Crystal, Symmetry, Case, Theory, Remark, Result, experiment
HfTa2NbN4, Cmmm, at 3 GPa, GGA-PBE, -, DOS near E_F (about ±0.2 eV) 0.380 states/eV per atom, -
ordered Sn0.125Si0.875C, P3m1, "(0001) biaxial strain, ε = -0.8%", PET-OMAD-S (machine-learned potential), -, volume 10.9 A^3/atom, -
MoNi, P4/mmm, "(001) biaxial strain, ε = -0.8%", r²SCAN, without LO-TO splitting, highest Γ-point phonon frequency 250 1/cm, -
Cl4CuRb2, Cmce, "under biaxial strain of +2% in the (001) plane, other dimensions fixed", vdW-DF-cx, -, magnetization M 0.13 μB per atom, -
GaIn5Sb6, Cm, -, GGA-PBE, -, volume 35.4 A^3/atom, -
ordered Zr0.5Ti0.5O2, C2/m, -, PET-OMat-S (machine-learned potential), -, volume 13.7 A^3/atom, -
Pt3Te8W, Imm2, -, r2SCAN+rVV10, -, DOS near E_F (about ±0.4 eV) 0.580 states/eV per atom, -
Al6NbW, P4/mmm, -, GGA-PBE, doubtful: it includes the strain energy of another functional's geometry, E_form -0.26 eV per atom, -
ordered AlP0.8As0.2, I-4, uniaxial [001] strain of -2.4%, PBE+D3(BJ), -, calculated band gap 1.31 eV, -
rhombohedral KNbO3, R3m, -, LDA, -, volume 12.4 A^3/atom, KNbO3 (P4mm): volume 12.98 Å³/atom (diffraction)
antifluorite Li2O, -, "(001) biaxial strain, ε = +2.4%", GGA-PBEsol, -, volume 8.3 A^3/atom, unstrained Li2O (Fm-3m): volume 8.19 Å³/atom (diffraction)
BiSbTe3, -, "sheet, +0.8% biaxial strain in its plane", PBEsol+D3(BJ), -, EA 4.25 eV, -
ordered Si0.5Ge0.5, Cm, -, HSE, -, calculated direct band gap 1.648 eV, -
CrVS4, P-6m2, -, PBE+D3(BJ), -, DOS near E_F (about ±0.2 eV) 0.375 states/eV per atom; DOS spin polarization near E_F -20.43 %; largest local magnetic moment (spin contribution) 0.545 Bohr magnetons, -
Mg2ZnO3, P-6m2, -, GGA-PBEsol, -, calculated direct band gap 2.249 eV, -
Cl3P3Sb2V2, Pmm2, under 1 GPa pressure, GGA-PBEsol, -, unit-cell parameter a 3.358 Å; unit-cell edge length b 8.979 Å; c lattice constant 6.966 Å; ρ 4.306 g/cm³; mean distance to the closest neighbouring atom 2.369 Å; shortest bond length from Sb to its first coordination sphere 2.636 Å, -
MoZrSe4, P-6m2, -, rev-vdW-DF2, -, unit-cell parameter a 3.490 Å; c lattice constant 12.94 Å; ρ 6.122 g/cm³; mean distance to the closest neighbouring atom 2.625 Å; shortest bond length from Se to its first coordination sphere 2.583 Å; maximum distance from Se to its first-shell neighbors 2.668 Å, -
TaNbVN3, P-6, -, GGA-PBE, doubtful: it includes the strain energy of another functional's geometry, E_form -1.12 eV per atom, -
O6Pb2TiZr, P4mm, "(001) biaxial strain, ε = -3%", GGA-PBEsol, -, ε_⊥ (normal to the (001) plane) 7.547 %, -
BaO9Sn3Sr2, P-3m1, -, GGA-PBEsol, -, volume 13.6 A^3/atom, -
B4CoFe3, Pm, "(010) biaxial strain, ε = -2.4%", GGA-PBE, -, volume 7.7 A^3/atom, -
Co3GePdSi3, R3, uniaxial [0001] strain of -1.2%, GGA-PBE, -, volume 12.1 A^3/atom, -
AgAlSSe, R3m, "(0001) biaxial strain, ε = -1.5%", GGA-PBEsol, -, volume 22.6 A^3/atom, -
BiLiO3, R-3, -, GGA-PBEsol, -, electron band mass 0.36 m0, -
B2NSb, C2/m, -, rev-vdW-DF2, -, ρ 5.061 g/cm³; mean distance to the closest neighbouring atom 1.701 Å; unit-cell parameter a 14.17 Å; unit-cell edge length b 2.746 Å; c lattice constant 5.672 Å; lattice angle β of the conventional cell 110.6 °, -
CuGaO2, P3m1, under 2 GPa pressure, PBE+D3, -, average Fermi velocity 1.199 10⁵ m/s; DOS spin polarization near E_F -25.64 %; largest local magnetic moment (spin contribution) 0.101 Bohr magnetons, -
TaAl, R-3m, -, LAK, -, DOS near E_F (about ±0.2 eV) 0.536 states/eV per atom; average Fermi velocity 5.182 10⁵ m/s, -
Pd5Ge2, R-3m, -, MACE-MPA-0 (machine-learned potential), -, E_form -0.40 eV per atom, -
NTa, P6_3/mmc, at the lattice parameters of MoN, GGA-PBEsol, -, lowest optical phonon frequency at Γ (imaginary shown as negative) 120.9 1/cm, -
Br3Cl3Cs2Sn2, P-4m2, -, GGA-PBE, -, unit-cell parameter a 5.786 Å; c lattice constant 11.54 Å; ρ 3.649 g/cm³; mean distance to the closest neighbouring atom 3.102 Å; shortest bond length from Cs to its first coordination sphere 4.001 Å; maximum distance from Cs to its first-shell neighbors 4.174 Å, -
Ni2Pt, P2/m, "(001) biaxial strain, ε = +1%", GGA-PBEsol, -, DOS near E_F (about ±0.2 eV) 1.622 states/eV per atom; DOS spin polarization near E_F -60.68 %; largest local magnetic moment (spin contribution) 0.748 Bohr magnetons; strain energy 3.252 meV per atom; mean in-plane stress σ_∥ (positive = tensile) 4.385 GPa, -
AlBBaF2O3, P-62c, "(0001) biaxial strain, ε = -1.5%", GGA-PBEsol, -, calculated direct band gap 6.516 eV, unstrained AlBBaF2O3 (P-62c): optical gap 7.52 eV (UV absorption edge)